{"formula": "Al2Mg2S5", "sg": "P-3m1", "xc": "r2SCAN+rVV10", "phonon mean free path at 50% cumulative lattice thermal conductivity at room temperature (BTE, r2SCAN) [nm]": 29.6, "4-phonon to total scattering rate ratio for heat-carrying modes (phonon BTE, r2SCAN, 300 K) [%]": 6.3}
{"formula": "Os2NbGa", "sg": "Fm-3m", "case": "(110) surface", "xc": "r²SCAN", "γ_surf [J m-2]": 2.60}
{"formula": "MgCN2", "sg": "R-3m", "xc": "the Bethe-Salpeter equation for an X-ray absorption spectrum (on r2SCAN's bands)", "BSE absorption cross-section at the first C K-edge peak [Mb]": 14.5}
{"formula": "La2ZnNiO6", "sg": "R-3", "xc": "r2SCAN+U", "high-frequency relative permittivity": 8.06, "lowest optical phonon frequency at Γ [cm-1]": 67, "maximum zone-center phonon frequency with LO-TO splitting [cm-1]": 659}
{"formula": "ScSb3Te6", "sg": "R-3m", "case": "scheme: MBD-FI, parts: layers", "xc": "HSE06 without dispersion (on r2SCAN+rVV10's structures)", "exfoliation energy per unit area from dispersion-uncorrected HSE06 [meV/Å²]": 0.6}
{"formula": "ThCu2Ba2Se5", "sg": "C2/m", "xc": "HSE06", "computed minimum direct energy gap [eV]": 1.48}
{"formula": "rock salt CaPo", "xc": "HSEsol", "mean atomic volume [A^3/atom]": 34.0}
{"formula": "GaCdSbTe", "sg": "R3m", "case": "carriers: electrons", "xc": "HSE06", "me* (HSE06, lightest direction) [m_e]": 0.03, "effective mass m* of electrons along the axis of largest mass from the HSE06 hybrid functional [m_e]": 0.07, "assured DOS mass md* for electrons from HSE06 [m_e]": 0.04, "Nv*K* (electrons, HSE06)": 0.9, "assured electron complexity factor (HSE06)": 0.9, "minimum vertical separation between the two lowest conduction bands near the CBM (HSE06) [eV]": 1.34}
{"formula": "Cd4CsAs3", "sg": "P4/mmm", "case": "(001) slab", "xc": "r²SCAN", "γ_surf [J m-2]": 0.23}
{"formula": "Ga3CuTb3", "sg": "C2/m", "xc": "r²SCAN", "ρph(300 K) along the best-conducting direction (r2SCAN) [uOhm cm]": 53.21}
{"formula": "Ni3ZnB4O10", "sg": "P1", "xc": "r2SCAN+U", "bulk elastic modulus [GPa]": 147}
{"formula": "NaMnCl3", "sg": "R-3", "xc": "r2SCAN+U+rVV10", "mean atomic volume [A^3/atom]": 22.9, "lab value": "volume = 23.36 Å³/atom (diffraction)"}
{"formula": "Bi3AsSe3", "sg": "P21/m", "xc": "r2SCAN with independent particles and HSE06's gap, where absorption reaches 1 per μm", "photon energy at α = 1 × 10⁴ cm⁻¹ [eV]": 0.92}
{"formula": "AlFe8", "sg": "I4/mmm", "case": "(001) slab", "xc": "r²SCAN", "γ_surf [J m-2]": 2.27}
{"formula": "Ga3AgScTb", "sg": "P3m1", "xc": "r²SCAN", "bulk elastic modulus [GPa]": 85}
{"formula": "GeMoO4", "sg": "I4_1md", "xc": "HSE06", "heat of formation [eV/atom]": -1.74}